- Cu2ZrTe2Se (C2/m, #12): Boltzmann equation in r2SCAN share of the lattice thermal conductivity that is tunnelling between modes at 300 K by the Boltzmann equation in r2SCAN 3.99 %, ratio of the best direction's lattice thermal conductivity to the worst's at 300 K by the Boltzmann equation in r2SCAN 2.55, lattice thermal conductivity in its worst direction at 300 K by the Boltzmann equation in r2SCAN 1.42 W/(m K), mean width of the phonons, as a share of their frequency, at 300 K by the Boltzmann equation in r2SCAN 2.40 %, mean lattice thermal conductivity in r2SCAN at 300 K 2.42 W/(m K)
- Al4AsP3 (P-43m), (110) surface: r2SCAN meta-GGA surface energy 1.0 J/m2
- silver copper niobium selenide (AgCu2NbSe4) (P-42m, #111): r2SCAN+rVV10 bulk modulus 35 GPa
- strontium nickel silicide (Sr2NiSi) (R3m, #160), wavelength: 555, thickness: 200: DFT (PBEsol) yellowness b* 7, chroma C* 7, share of sunlight that a flat surface absorbs 42 %, transmittance of daylight through a film 200 nm thick 0.00 %, width of the hyperbolic range of photon energy 0.00 eV, contrast of the reflectance between polarisations at 555 nm 34 points
- HfSi2 (Fddd): r2SCAN meta-GGA volume 16 Å³/atom [observed: HfSi2 (Cmcm): volume = 16.23 Å³/atom (diffraction)]
- full-Heusler Fe2MnSi: phonons alone in PBEsol, with the spins held in order, at 300 K phonon-limited mean free path of electrons at 300 K 1.6 nm, phonon-limited resistivity at 300 K 89.93 μΩ cm
- VBO4 (I-4, #82): r2SCAN meta-GGA density 2.48 g/cm³, energy above competing phases 17 meV/atom, cohesive energy 6.19 eV/atom
- Ag2CdGeTe4 (I-42m, #121): HSE06 hybrid DFT theoretical least direct gap 0.52 eV
- rubidium indium oxide (RbInO) (C2/m, #12): r2SCAN meta-GGA electronic permittivity by r2SCAN 4.95
- hafnium rhodium boride (HfRh3B) (Pm-3m, #221): r2SCAN meta-GGA volume 14 Å³/atom
- MgSb2O4 (P42/mbc, #135): strained cells' levels (r2SCAN, without spin-orbit coupling) electrons' deformation potential 3.8 eV
- gadolinium manganese germanide (GdMn6Ge6) (P6/mmm, #191), (11-20) slab: r2SCAN meta-GGA surface energy 1.4 J/m2